NaInO2 (R-3m); PBE+D3; computed minimum vertical gap between the valence and conduction bands: 2.13 eV [expt.: band gap 3.9 eV (powder)]
α-Sb5O7I; HSEsol; computed minimum vertical gap between the valence and conduction bands: 3.55 eV [expt.: optical gap 3.3 eV (2MC, single crystal, 298 K, optical absorption edge)]
silver(I) tungstate (Ag2WO4) (Pnn2, no. 34), on the r2SCAN structure; LC-ωPBE; computed minimum vertical gap between the valence and conduction bands: 8.30 eV [expt.: optical gap 3.22 eV (at an unstated temperature, on a commercial sample)]
clinopyroxene CaFeSi2O6; r2SCAN0; computed minimum vertical gap between the valence and conduction bands: 4.81 eV
ZnB12O14(OH)10 (P21/c, no. 14), on the r2SCAN+rVV10 structure; HISS; computed minimum vertical gap between the valence and conduction bands: 8.92 eV
LuN (Fm-3m), on the r2SCAN structure; CAM-B3LYP; computed minimum vertical gap between the valence and conduction bands: 4.35 eV [expt.: smallest direct gap 1.6 eV (optical interband edge)]
yttrium(III) chloride (YCl3) (C2/m, no. 12); SCAN; computed minimum vertical gap between the valence and conduction bands: 5.35 eV
olivine lithium magnesium phosphate; revPBE+D3; computed minimum vertical gap between the valence and conduction bands: 5.83 eV